With PBE0@PBE, we obtain for a two-dimensional crystal of MgO₂Pb (-1.5% biaxial strain in its plane) a calculated smallest direct gap of 5.061 eV.
With PET-OMat-S (machine-learned potential), we obtain for KO₆ScSn₂ (Pmm2, no. 25) (-0.75% biaxial strain in the (010) plane) a volume of 13.9 Å³/atom.
Calculations on W3MoSe8 (Pmm2) (+1.5% biaxial strain in the (010) plane) with GFN1-xTB (tight binding) yield a hole mass (harmonic mean over directions) of 0.673 m_e, an energy relative to the unstrained cell of 4.902 meV/atom and a mean in-plane stress, positive in tension of 2.680 GPa.
With AM05, we obtain for Ag₃In₂Sn₂ (C2/m, no. 12) an energy of formation of 0.03 eV/atom.
With PET-OMat-S (machine-learned potential), we obtain for Co₃Ge₄Ni₄ (P3m1, no. 156) an energy of formation of -0.18 eV/atom.
Calculations on zinc blende ClCu (F-43m, no. 216) with PET-MAD-S 1.6+D3(BJ) (machine-learned potential) yield an energy of formation of -0.55 eV/atom. In the lab, ClCu (F-43m) shows a formation enthalpy of -134.7 kJ/mol (zincblende, 298 K).
Calculations on C₅Ge₃ (P-43m, no. 215) (on the lattice of Si3C5) with PBE (remark: without LO-TO splitting) yield a top optical phonon of 916 cm-1.
With PBEsol, we obtain for AlInMgO₄ (R3m, no. 160) an elastic constant C13 of 113.9 GPa, an elastic constant C33 of 264.9 GPa, an elastic constant C44 of 69.46 GPa, a Poisson's ratio (Hill average) of 0.322, a longitudinal speed of sound in a polycrystal of 7.229 km/s and a transverse speed of sound in a polycrystal of 3.703 km/s.
With PBEsol, we obtain for a sheet of WMoS3Se (+0.8% uniaxial strain in its plane, at right angles to a shortest lattice vector) a hole mass (harmonic mean over directions) of 0.504 m_e, an energy relative to the unstrained cell of 0.703 meV/atom and a uniaxial stress, positive in tension of 1.049 N/m.
With MEAM (force field), we obtain for CsCl-type CoTi a volume of 12.5 Å³/atom.
Calculations on EuH2 (Pnma) (+0.75% biaxial strain in the (001) plane) with PBEsol yield a net moment of 2.33 μB/atom.
With r2SCAN, we obtain for CdZn3Se2Te2 (Pm) (+1.2% biaxial strain in the (001) plane) (remark: doubtful) a hole mass (harmonic mean over directions) of 0.483 m_e.
Calculations on Ge₃Pt₈Si₅ (Pm, no. 6) (-0.5% biaxial strain in the (001) plane) with PBEsol yield a volume of 15.3 Å³/atom.
With PBE+U, we obtain for Fe₂KO₃ (C2/m, no. 12) a volume of 16.7 Å³/atom.
Calculations on HfO₆RuSr₂ (P4/mmm, no. 123) (at 10 GPa) with r2SCAN yield a calculated band gap of 0.00 eV.
With PBE, we obtain for Na₂NbO₆Ta (R3, no. 146) (+1.5% biaxial strain in the (0001) plane) (remark: without LO-TO splitting) a top optical phonon of 889 cm-1.
With PET-OMAD-S (machine-learned potential), we obtain for ZrNbN2 (P-3m1) a bulk modulus of 266 GPa.
Calculations on BaCaTi2O6 (P4mm) with PBE (remark: without LO-TO splitting) yield a top optical phonon of 830 cm-1.
Calculations on MoO₆V₃ (R3, no. 146) with LDA yield a net moment of 0.31 μB/atom.
With PBE+D3(BJ), we obtain for S₃TeW₂ (Imm2, no. 44) (+1% uniaxial strain along [100]) a longest distance from Te to its first shell of neighbours of 2.721 Å and a mean transverse strain of -0.166 %.
With rev-vdW-DF2, we obtain for CuTe (Fm-3m) (remark: doubtful) an energy relative to the Pmmn structure of 59.92 meV/atom.
Calculations on α′-Ag₃In (Pm-3m, no. 221) (+0.5% biaxial strain in the (110) plane) with PBEsol yield a density of 10.22 g/cm³, a mean distance to the nearest neighbour of 2.913 Å, a shortest distance from Ag to its first shell of neighbours of 2.913 Å, a longest distance from Ag to its first shell of neighbours of 2.941 Å and a strain normal to the (110) plane of -0.449 %.
With PBE, we obtain for CdMg₃O₄ (Pm-3m, no. 221) (-1% biaxial strain in the (111) plane) a volume of 10.8 Å³/atom.
Calculations on cubic O₃SrTi (at 5 GPa) with rSCAN yield a mean electron mass of 0.58 m_e. In experiments on O3SrTi (Pm-3m), the electron mass is 1.5 mₑ (a cyclotron mass, at a low temperature, by quantum oscillations, on electron-doped single crystals).
Calculations on Co₂NiP₂Rh (P-62m, no. 189) with PBEsol yield a largest spin moment on one atom of 0.401 μB.
Calculations on AsB₃Ga₃N₅ (Cm, no. 8) (+2.4% uniaxial strain along [100]) with SevenNet-l3i5+D3(BJ) (machine-learned potential) yield a volume of 11.2 Å³/atom.
With PBE, we obtain for Co4OsN4 (P-43m) a calculated band gap of 0.00 eV.
With PBE, we obtain for CrO₄Ta (Cmmm, no. 65) (-1% biaxial strain in the (001) plane) a largest spin moment on one atom of 2.781 μB, an energy relative to the unstrained cell of 2.907 meV/atom and a mean in-plane stress, positive in tension of -3.922 GPa.
Calculations on a sheet of Pt4SeS7 (+1% biaxial strain in its plane) with r2SCAN yield a calculated smallest direct gap of 2.036 eV.
Calculations on Mo₂SSe₂Te (P3m1, no. 156) (+0.5% biaxial strain in the (0001) plane) with MACE-MPA-0+D3(BJ) (machine-learned potential) yield a lowest optical phonon at the zone centre (negative if imaginary) of 17.91 cm⁻¹.
Calculations on Mo6TlSe8 (R-3) with vdW-DF-cx yield a density of states within about 0.4 eV of the Fermi level of 0.487 states/eV per atom.
Calculations on cubic perovskite AlLaO₃ (-0.8% biaxial strain in the (001) plane) with PET-MAD-S 1.6 (machine-learned potential) yield a volume of 10.7 Å³/atom. Experiment gives unstrained AlLaO3 (Pm-3m) a volume of 11.11 Å³/atom (diffraction).